Computed values

When TaNbW2S8 (space group P1) (-1% biaxial strain in the (100) plane) is calculated with r²SCAN+D3(BJ), the V/N is 18.4 Å3/atom.
We ran r²SCAN on Cd6SeSTe4 (space group #143) and found that its V/N is 32.4 Å3/atom.
When ordered Ge1.5Si1.5N4 (space group #174) (-1.5% equibiaxial strain in (0001)) is calculated with GGA-PBE, the V/N is 11.3 Å3/atom.
When Sc3GaGe (space group Pm-3m) is calculated with r²SCAN, the V/N is 25.0 Å3/atom.
When Co2FeNbO6 (space group #14) is calculated with PBE+U, the V/N is 10.7 Å3/atom.
When MgZnNF (space group #187) is calculated with GGA-PBE, the V/N is 12.3 Å3/atom.
We ran PBE+D3(BJ) on NbMo2WS8 (space group #187) and found that its V/N is 17.6 Å3/atom.
When NiAs-type NiTe (space group P63/mmc) (-1.5% biaxial strain in the (0001) plane) is calculated with DFT-LDA, the V/N is 17.4 Å3/atom. In experiments on unstrained NiTe (P63/mmc), the volume is 18.15 Å³/atom (diffraction).
When Mn2PI (space group R-3m) is calculated with SevenNet-0 (machine-learned potential) (remark: not the ground state; doubtful: it relaxed to a cell whose proportions differ from the given one's by over 8%), the V/N is 21.2 Å3/atom.
We ran DFT-LDA on Cu (space group Fm-3m) and found that its V/N is 10.9 Å3/atom. Experiment gives it a volume of 11.83 Å³/atom (diffraction).
When ordered W0.5Mo0.5N (space group #164) is calculated with PET-OMAD-S (machine-learned potential), the V/N is 9.9 Å3/atom.
When trigonal LiNbO3 is calculated with MACE-MPA-0 (machine-learned potential), the V/N is 11.2 Å3/atom. Measurements on it find a volume of 10.61 Å³/atom (293 K, diffraction).
When ordered MgGe0.5Sn0.5N2 (space group #7) is calculated with MACE-MPA-0 (machine-learned potential), the V/N is 13.3 Å3/atom.
When ordered In0.4Ga0.6Sb (space group #160) is calculated with r²SCAN, the V/N is 31.4 Å3/atom.
When alpha-cristobalite SiO2 (space group P41212) is calculated with PET-OMat-S (machine-learned potential), the V/N is 15.3 Å3/atom. Experimentally, it has a volume of 14.36 Å³/atom (301 K, diffraction).
When Cd3SSe2 (space group #119) is calculated with r²SCAN, the V/N is 27.5 Å3/atom.
We ran SevenNet-0 (machine-learned potential) on Ni3In2Bi2 (space group #12) and found that its V/N is 19.7 Å3/atom.
We ran MACE-MPA-0 (machine-learned potential) on ordered Ca0.5Sr0.5HfO3 (space group #38) and found that its V/N is 14.2 Å3/atom.
When VMoN2 (space group #156) (P3m1 ordering, 12% unlike pairs) is calculated with GGA-PBEsol, the V/N is 9.1 Å3/atom.
We ran PET-MAD-S 1.6 (machine-learned potential) on RuNiSnSi (space group #31) (+0.8% equibiaxial strain in (100)) and found that its V/N is 15.6 Å3/atom.
We ran GGA-PBEsol on ordered W0.75Mo0.25Si2 (space group #12) and found that its V/N is 13.4 Å3/atom.
When Ag2Ni3Sn2 (space group #12) (uniaxially strained by +0.75% along [010]) is calculated with PET-OMat-S (machine-learned potential), the V/N is 17.5 Å3/atom.
When Ba2Ge (space group Pnma) (-1% uniaxial strain along [100]) is calculated with SevenNet-l3i5+D3(BJ) (machine-learned potential), the V/N is 38.7 Å3/atom. As measured, unstrained Ba2Ge (Pnma) has a volume of 38.42 Å³/atom (diffraction).
We ran GGA-PBEsol on LiFeP2O7 (space group #4) (-3% equibiaxial strain in (001)) and found that its V/N is 11.3 Å3/atom. As measured, unstrained LiFeP2O7 (P21) has a volume of 11.51 Å³/atom (diffraction).
When ordered WS0.25Se1.75 (space group #6) (-0.5% equibiaxial strain in (001)) is calculated with PBE+D3(BJ), the V/N is 19.4 Å3/atom.
When LuCoGe2O7 (space group Cmme) is calculated with PBE+U, the V/N is 11.1 Å3/atom.
When ordered Ti0.5Zr0.5S2 (space group #164) (-1.2% equibiaxial strain in (0001)) is calculated with r²SCAN+D3(BJ), the V/N is 20.5 Å3/atom.
When orthorhombic As is calculated with DFT-LDA, the V/N is 21.8 Å3/atom. In the lab, it shows a volume of 22.43 Å³/atom (diffraction).
We ran DFT-LDA on ordered ScIn0.5Al0.5O3 (space group #146) and found that its V/N is 10.7 Å3/atom.
We ran MACE-MPA-0 (machine-learned potential) on AgCuPtSn (space group #216) and found that its V/N is 16.9 Å3/atom.
We ran PET-MAD-S 1.6 (machine-learned potential) on InNbS4 (space group #166) and found that its V/N is 20.4 Å3/atom.
When PtSTe (space group #160) is calculated with PBE+D3(BJ), the V/N is 20.4 Å3/atom.